LaInSe3 (P21/m) by DFT (r2SCAN) (remark: without LO-TO splitting) -> highest zone-center phonon 205 cm⁻¹
MgCd3SeTe3 (Pmm2), +2% uniaxial strain along [010], other dimensions held by DFT-PBEsol (remark: without LO-TO splitting) -> highest zone-center phonon 256 cm⁻¹
TaNb2Cr2Mo (Cmmm), -1.2% biaxial strain in the (010) plane by DFT-PBEsol (remark: without LO-TO splitting) -> highest zone-center phonon 272 cm⁻¹
wurtzite AlN (P63mc), -1.5% biaxial strain in the (11-20) plane by DFT (r2SCAN) (remark: without LO-TO splitting) -> highest zone-center phonon 758 cm⁻¹; vs experiment: AlN (F-43m): highest zone-centre phonon = 646 cm⁻¹ (film, infrared spectroscopic ellipsometry)
ordered Mg0.25Zn0.75O (P-43m) by DFT-PBEsol (remark: without LO-TO splitting) -> highest zone-center phonon 532 cm⁻¹
ordered Hg0.5Zn0.5Se0.75Te0.25 (R3m) by DFT-PBEsol (remark: without LO-TO splitting) -> highest zone-center phonon 219 cm⁻¹
ordered Ga0.2Al0.8P0.2As0.8 (Imm2) by DFT (LDA) (remark: without LO-TO splitting) -> highest zone-center phonon 432 cm⁻¹
In2Ge2O7 (C2/m), on the lattice of Y2Ge2O7 by DFT (r2SCAN) (remark: without LO-TO splitting) -> highest zone-center phonon 953 cm⁻¹
BiGa2Al3As6 (P3m1), on the lattice of InGa2Al3As6 by GFN1-xTB (tight binding) (remark: without LO-TO splitting) -> highest zone-center phonon 371 cm⁻¹
LaScPt2 (Amm2) by HISS (remark: without LO-TO splitting) -> highest zone-center phonon 183 cm⁻¹
YHBrI (P63mc), -1% uniaxial strain along [0001] by HSE06+D3 (remark: without LO-TO splitting) -> highest zone-center phonon 1020 cm⁻¹
ReIr5 (Cmmm), -1.5% biaxial strain in the (001) plane by DFT-PBEsol (remark: without LO-TO splitting) -> highest zone-center phonon 218 cm⁻¹
Li3VS3Se (R3m) by MACE-MPA-0 (machine-learned potential) (remark: without LO-TO splitting) -> highest zone-center phonon 491 cm⁻¹
NaIrTe2 (P-3m1) by SevenNet-0 (machine-learned potential) (remark: without LO-TO splitting) -> highest zone-center phonon 141 cm⁻¹
ordered In0.25Ga0.75P0.25Sb0.75 (P3m1) by PET-OMAD-S (machine-learned potential) (remark: without LO-TO splitting) -> highest zone-center phonon 304 cm⁻¹
Sc3CoNi2 (P4/mmm) by hybrid DFT (HSE06) (remark: doubtful; without LO-TO splitting) -> highest zone-center phonon 259 cm⁻¹